## Mg2ZnTe3 (space group Cmc21)
HSE06 hybrid DFT results
computed least direct gap: 2.96 eV

## magnesium scandium nitride (Mg<sub>3</sub>ScN<sub>3</sub>) (space group P3<sub>1</sub>)
r2SCAN meta-GGA results
net moment: 0.0 μB/atom

## FeBe2B2 (space group Pnnm), (011) surface
r2SCAN meta-GGA results
work function: 3.9 eV

## layered LiCrO2 (space group R-3m)
r²SCAN+U+rVV10 results
volume: 9 Å³/atom
measured: volume 8.76 Å³/atom (diffraction)

## intermetallic LaMn<sub>2</sub>SnBi<sub>5</sub> (space group P4/mmm)
r²SCAN+rVV10 results
net moment: 0.0 μB/atom

## LaFeGeO<sub>5</sub> (space group C2/c)
r2SCAN meta-GGA results
volume: 13 Å³/atom

## Tl<sub>3</sub>LuCd<sub>4</sub>Zn<sub>6</sub>Mn<sub>2</sub>Sc<sub>2</sub>S<sub>18</sub> (space group P2/m)
r2SCAN meta-GGA results
shear modulus: 26 GPa
Young's modulus: 68 GPa

## intermetallic MnAuGa (space group P6<sub>3</sub>/mmc)
r2SCAN meta-GGA results
gain of a spin spiral over the lowest collinear order: 0.0 meV per magnetic atom
twist of the spin spiral: 0 ° per nm
angle from collinear of the spiral's nearest spins that turn: 0.00 °
share of a twist's cost that competing couplings take away: 100 %

## ZrTiAs<sub>2</sub>Te<sub>2</sub> (space group Pmmm)
r²SCAN+rVV10 results
net moment: 0.0 μB/atom

## zinc indium aluminum nitride (Zn<sub>3</sub>InAlN<sub>4</sub>) (space group P6<sub>3</sub>mc)
r2SCAN meta-GGA results
energy of formation: -0.3 eV/atom

## intermetallic CoPd<sub>5</sub> (space group P4/mmm)
r2SCAN meta-GGA results
energy of formation: 0.0 eV/atom

## iron aluminum germanide (Fe<sub>6</sub>Al<sub>9</sub>Ge) (space group P4mm)
r2SCAN meta-GGA results
density: 5.41 g/cm³
energy above competing phases: 47 meV/atom
cohesive energy: 4.20 eV/atom
states at Fermi level: 0.25 per eV per atom